* CsCl-type rubidium iodide, S substitutional on I (SI), on 1 of 16 sublattice sites: DFT-PBE net spin magnetisation per cell 1 μ_B, maximum local spin moment 0.402 μ_B
* ordered Hf0.5Ti0.5Si (space group Pmn21), (100) surface plane, 7.4 Å thin film: optB88-vdW E_vac − E_F 4.0 eV
* β-quartz beryllium fluoride, (10-11) surface plane, 13.3 Å thin film: DFT-r2SCAN average nearest-neighbour interatomic distance 1.513 Å, separation of the film's two opposite outermost atomic planes 11.60 Å, shortest interatomic contact 1.427 Å
* ordered Mg0.5Cd0.5Se (space group Pmn21), (100) surface plane, 8.5 Å thin film: DFT-PBEsol electron affinity χ 4.0 eV
* Th2CeO6 (space group Immm), (001) surface plane, 17.5 Å thin film: r2SCAN+D4 electron affinity χ 2.6 eV
* SnGeO4 (space group Pmn21): SevenNet-0 (machine-learned potential) formation energy per atom -1.6 eV/atom
* ordered ZnS0.5Se0.5 (space group Pmc21), (010) surface plane, 20.2 Å thin film: DFT-PBEsol surface energy σ 0.4 J m⁻²
* orthorhombic silicon diphosphide (space group Pbam), nanosheet, 2-layer slab: HSE06@PBE calculated minimum vertical band gap 2.058 eV; vs observed: bulk SiP2 (Pbam): optical gap 1.89 eV (300 K, optical absorption)
* CV2 (space group Pbcn), (010) surface, 8.5 Å film: DFT-PBEsol E_vac − E_F 3.6 eV
* Ti2NbN3 (space group I4/mmm), (001) surface plane, 6.5 Å thin film: DFT-PBE average nearest-neighbour interatomic distance 2.093 Å, separation of the film's two opposite outermost atomic planes 4.509 Å, shortest interatomic contact 2.018 Å
* PtPdSe2S2 (space group P-1): PBE0@PBE (remark: doubtful: the k-points may have missed a band edge, or a crossing of bands) calculated largest energy gap near the Fermi level 1.636 eV, calculated HOMO-LUMO energy gap ΔE_HL 1.636 eV
* gamma-Nb4N3 (space group I4/mmm): DFT-PBEsol formation energy per atom -1.2 eV/atom
* TaRuCo2 (space group P4/mmm), Pd substitutional on Ru (PdRu), on 1 of 8 sublattice sites: DFT-PBEsol a-axis lattice constant 3.705 Å, lattice parameter c 3.655 Å, average of the 12 shortest interatomic distances from the doping site 2.628 Å, volume change per atom 0.194 %
* ordered Ta0.5Nb0.5B (space group Amm2), (010) surface plane, 6.5 Å thin film: DFT-PBEsol E_vac − E_F 4.2 eV
* ordered TaSi0.5Ge0.5 (space group Pmm2), neutral Ta on the Ge site (TaGe), 32 atoms/cell: DFT-PBEsol density of states N(E) averaged over approximately E_F ± 0.4 eV 0.440 states/eV per atom
* indium monoselenide (InSe) (space group R3m), nanosheet, number of layers: 1: DFT (LDA) electron affinity χ 4.5 eV; vs observed: InSe (layered, R3m): electron affinity 4.45 eV (few layers)